DFT results

formula  space group  system  lab value  theory  remark  result
zincblende HgS  -  -  HgS (F-43m): highest zone-centre phonon = 177 cm⁻¹ (film, optical spectra)  GGA-PBEsol  without LO-TO splitting  highest phonon wavenumber at q = 0 (without LO–TO splitting) 171 cm-1
Pb2Sn2ZnTe5  P3m1  -  -  r²SCAN  -  E_f -0.39 eV atom⁻¹
L12 TiPd3  Pm-3m  -  volume = 13.94 Å³/atom (diffraction)  WC  -  mean atomic volume 14.5 Å^3/atom
hexagonal LiO  P6_3/mmc  +2% biaxial strain in the (11-20) plane  unstrained LiO (P63/mmc): density = 2.297 g/cm³; unstrained LiO (P63/mmc): a = 3.183, c = 7.726 Å (diffraction)  r²SCAN  -  cell parameter a 3.153 Å; unit cell dimension c 7.747 Å; calculated density 2.317 g/cm^3; mean NN distance 1.789 Å; minimum distance from O to its nearest neighbors 1.532 Å; largest O–ligand distance in the first coordination shell 1.532 Å
Hg2MgSeTe2  Cm  -  -  GGA-PBEsol  without LO-TO splitting  highest phonon wavenumber at q = 0 (without LO–TO splitting) 277 cm-1
AgO8ScW2  I-4m2  at 7.5 GPa  -  r²SCAN  -  ε(0) 12.0
AgZnZr2  P4/mmm  -  -  HSE12s  -  calculated bandgap energy 0.00 eV
Al3NP2  P-4m2  -  -  r²SCANh  -  calculated lowest direct band-gap energy E_dir 1.262 eV
BBaLaS4  C2/m  -  -  SevenNet-0 (machine-learned potential)  -  compression modulus 38 GPa
NaZnP  P4/nmm  -  -  r²SCANh  -  calculated bandgap energy 1.83 eV
AuBr3ClRb2  Amm2  -  -  r²SCAN  -  calculated density 4.179 g/cm^3; mean NN distance 2.771 Å; cell parameter a 4.464 Å; unit-cell edge length b 10.49 Å; unit cell dimension c 10.91 Å; mean bond length between the Au site and its 4 nearest neighbours 2.547 Å
ordered Mg0.75Cd0.25S  P-43m  -1.5% uniaxial strain along [001]  -  HSE  -  calculated lowest direct band-gap energy E_dir 3.727 eV
BaBiHgK  F-43m  -  -  r²SCAN  -  mean atomic volume 37.1 Å^3/atom
Hf2MnV3  R-3m  -  -  r²SCAN  -  mean density of states in a window of roughly ±0.2 eV centred on E_F 1.127 states/eV per atom
GeMg2Rh4Zr  P4/mmm  -  -  OFR2  -  mean atomic volume 14.8 Å^3/atom
TaWSe3Te  P3m1  +3% shear strain between [0001] and [1-100]  -  HISS  -  calculated bandgap energy 0.00 eV
CSi2Sn  Fmm2  -1.5% biaxial strain in the (010) plane  -  PET-OMAD-S (machine-learned potential)  -  mean atomic volume 18.1 Å^3/atom
Cr2Fe6MoSi3  Immm  -  -  GGA-PBEsol  -  average nearest-neighbor distance around Mo (CN = 8) 2.444 Å
BIn4Sb5  Imm2  -  -  optB88-vdW  -  calculated bandgap energy 0.00 eV
CsMgAuTe2  Cmme  -  -  AM05  -  electron band mass 0.39 m_e
TaRuBi  F-43m  -  -  PET-OMat-S (machine-learned potential)  -  longitudinal acoustic velocity (polycrystalline average) 4.167 km/s; aggregate shear-wave velocity V_S 1.833 km/s; Debye temperature Θ_D from the average sound velocity 223.5 K
WMo2Se2Te4  P-6m2  -3% biaxial strain in the (0001) plane  -  r²SCAN  -  calculated bandgap energy 0.75 eV
Sb2Sc3Se  Immm  -  -  GGA-PBEsol  -  compression modulus 77 GPa
YMoO3  Pnma  -  -  HSE  not the ground state  calculated bandgap energy 1.69 eV
BaO2Zn  Cmcm  at 5 GPa  -  GGA-PBEsol  without LO-TO splitting  highest phonon wavenumber at q = 0 (without LO–TO splitting) 668 cm-1
MgSe  R3m  +1% uniaxial strain along [1-100]  -  r²SCAN  -  mean atomic volume 26.4 Å^3/atom
ordered AlAs0.75Sb0.25  P3m1  on the lattice of Ga4As3Sb  -  r²SCAN  -  calculated lowest direct band-gap energy E_dir 1.089 eV
RbLiZnTe2  P3m1  -  -  optB86b-vdW  -  hole effective mass m_h* harmonically averaged over directions 0.388 m_e
ordered Sn0.5Ge0.5O2  Cmmm  -1.5% biaxial strain in the (001) plane  -  r²SCAN  -  largest Ge–ligand distance in the first coordination shell 1.945 Å; strain perpendicular to the (001) plane 1.097 %
Hg6SSeTe4  C2  -  -  HSE  -  cell parameter a 21.38 Å; unit-cell edge length b 4.825 Å; unit cell dimension c 7.862 Å; calculated density 7.856 g/cm^3; mean NN distance 2.558 Å; angle β between the conventional lattice vectors a and c 108.0 °
CdSe2Sn  P4/mmm  on the lattice of PbSnSe2  -  r²SCAN  -  mean density of states in a window of roughly ±0.2 eV centred on E_F 0.165 states/eV per atom; average electron speed at the Fermi level 6.880 10⁵ m/s
Ba2N2Br  C2/c  -0.8% uniaxial strain along [100]  -  GGA-PBEsol  -  mean atomic volume 23.8 Å^3/atom